{"compound": "Ba4AgBi3O12", "space_group": "Im-3m", "method": "DFT (r2SCAN)", "remark": "has imaginary modes; without LO-TO splitting", "highest Γ-point phonon frequency [cm^-1]": 569}
{"compound": "potassium thulium vanadium oxide K3TmV2O8", "space_group": "P-3m1", "method": "DFT (r2SCAN)", "remark": "without LO-TO splitting", "highest Γ-point phonon frequency [cm^-1]": 967}
{"compound": "Ca(H2PO4)2·H2O", "space_group": "P-1", "method": "r²SCAN+rVV10", "remark": "without LO-TO splitting", "highest Γ-point phonon frequency [cm^-1]": 3573}
{"compound": "BaMgP2O7", "space_group": "P21/c", "method": "DFT (r2SCAN)", "remark": "without LO-TO splitting", "highest Γ-point phonon frequency [cm^-1]": 1209}
{"compound": "NiGa(BO3)2", "space_group": "P-1", "method": "r²SCAN+U", "remark": "without LO-TO splitting", "highest Γ-point phonon frequency [cm^-1]": 1287}
{"compound": "strontium arsenide Sr3As4", "space_group": "Fdd2", "method": "r²SCAN+rVV10", "remark": "without LO-TO splitting", "highest Γ-point phonon frequency [cm^-1]": 234}
{"compound": "weberite-type Ag2MgCrF7", "space_group": "Imma", "method": "r²SCAN+U", "remark": "has imaginary modes; without LO-TO splitting", "highest Γ-point phonon frequency [cm^-1]": 578}
{"compound": "B8O", "space_group": "Pm", "method": "DFT (r2SCAN)", "remark": "without LO-TO splitting", "highest Γ-point phonon frequency [cm^-1]": 1167}
{"compound": "Pr-Mg-Pt compound PrMgPt", "space_group": "P-62m", "method": "DFT (r2SCAN)", "remark": "without LO-TO splitting", "highest Γ-point phonon frequency [cm^-1]": 277}
{"compound": "niobium iodide NbI3", "space_group": "C2/m", "method": "r²SCAN+rVV10", "remark": "has imaginary modes; without LO-TO splitting", "highest Γ-point phonon frequency [cm^-1]": 197}
{"compound": "GdFeO3-type SrRuO3", "method": "DFT (r2SCAN)", "remark": "without LO-TO splitting", "highest Γ-point phonon frequency [cm^-1]": 627}
{"compound": "Hf4TiC5", "space_group": "I4/m", "method": "DFT (r2SCAN)", "remark": "without LO-TO splitting", "highest Γ-point phonon frequency [cm^-1]": 661}
{"compound": "europium iron arsenide EuFe2As2", "space_group": "I4/mmm", "method": "DFT (r2SCAN)", "remark": "without LO-TO splitting", "highest Γ-point phonon frequency [cm^-1]": 275, "measured": "highest zone-centre phonon 263.4 cm⁻¹ (infrared reflectivity)"}
{"compound": "D022 TaPd3", "space_group": "I4/mmm", "method": "DFT (r2SCAN)", "remark": "without LO-TO splitting", "highest Γ-point phonon frequency [cm^-1]": 216}
{"compound": "Ni-Cu compound NiCu3", "space_group": "Pm-3m", "method": "DFT (r2SCAN)", "remark": "without LO-TO splitting", "highest Γ-point phonon frequency [cm^-1]": 270}
{"compound": "cesium titanium chloride CsTi2Cl7", "space_group": "P2/c", "method": "r²SCAN+U+rVV10", "remark": "without LO-TO splitting", "highest Γ-point phonon frequency [cm^-1]": 383}
{"compound": "BiCoO(AsO4)", "space_group": "P-1", "method": "r²SCAN+U", "remark": "without LO-TO splitting", "highest Γ-point phonon frequency [cm^-1]": 832}
{"compound": "palladium selenide Pd7Se4", "space_group": "P21212", "method": "DFT (r2SCAN)", "remark": "without LO-TO splitting", "highest Γ-point phonon frequency [cm^-1]": 258}
{"compound": "In2SiF6", "space_group": "Fm-3m", "method": "DFT (r2SCAN)", "remark": "has imaginary modes; without LO-TO splitting", "highest Γ-point phonon frequency [cm^-1]": 710}
{"compound": "lithium molybdenum oxide Li4MoO5", "space_group": "P-1", "method": "DFT (r2SCAN)", "remark": "without LO-TO splitting", "highest Γ-point phonon frequency [cm^-1]": 822}
{"compound": "barium strontium magnesium phosphide BaSrMgP2", "space_group": "Cmc21", "method": "r²SCAN+rVV10", "remark": "without LO-TO splitting", "highest Γ-point phonon frequency [cm^-1]": 302}
{"compound": "alpha-OsP4", "method": "DFT (r2SCAN)", "remark": "without LO-TO splitting", "highest Γ-point phonon frequency [cm^-1]": 532}
{"compound": "Ta5Ga3", "space_group": "I4/mcm", "method": "DFT (r2SCAN)", "remark": "without LO-TO splitting", "highest Γ-point phonon frequency [cm^-1]": 297}
{"compound": "yttrium silver indium sulfide Y3Ag4InS8", "space_group": "R-3m", "method": "r²SCAN+rVV10", "remark": "without LO-TO splitting", "highest Γ-point phonon frequency [cm^-1]": 299}